Calculated properties

Pb$_2$TiNbO$_6$ (P4/mmm, #123), -2.25% equibiaxial strain in (001) by TPSS => density of states within about 0.2 eV of the Fermi level 0.243 states/eV per atom
MnFeNi$_2$ (P4/mmm, #123), biaxially strained by -3% in the (001) plane, cell otherwise fixed by GGA-PBE => density of states within about 0.4 eV of the Fermi level 0.901 states/eV per atom, largest spin moment on one atom 2.913 μB
demicheleite-(Cl) (BiSCl) (Pnma), +1.5% biaxial strain in the (001) plane by PBE+D3(BJ) => lattice constant a 7.896 Å, lattice constant b 4.047 Å, lattice constant c 9.569 Å, density 6.006 g/cm³, mean distance to the nearest neighbour 2.723 Å, shortest distance from S to its first shell of neighbours 2.628 Å [experiment: BiSCl (Pnma): a = 7.751, b = 3.995, c = 9.992 Å (diffraction, on the paper's own axes); unstrained BiSCl (Pnma): density = 6.04 g/cm³ (298 K, X-ray)]
TaSbS$_5$ (Cmcm, #63) by SevenNet-l3i5 (machine-learned potential) (remark: without LO-TO splitting) => highest zone-center phonon frequency 407 cm⁻¹
Rb2Na2OBr2 (I4/mmm) by LDA (remark: doubtful: it includes the strain energy of another functional's geometry) => formation energy -1.54 eV per atom
InScN$_2$ (I$\bar{4}$2d, #122) by GGA-PBEsol => formation energy -0.86 eV per atom
SnSi$_2$CGe$_2$ (Cm, #8), +2.4% equibiaxial strain in (001) by PET-MAD-S 1.6 (machine-learned potential) => volume 19.3 Å³ per atom
RuCo$_2$NiSi$_8$ (Pmmm, #47), +0.75% equibiaxial strain in (001) by r²SCAN => lattice constant a 3.781 Å, lattice constant b 5.606 Å, lattice constant c 7.506 Å, density 5.242 g/cm³, mean distance to the nearest neighbour 2.318 Å, shortest distance from Ru to its first shell of neighbours 2.424 Å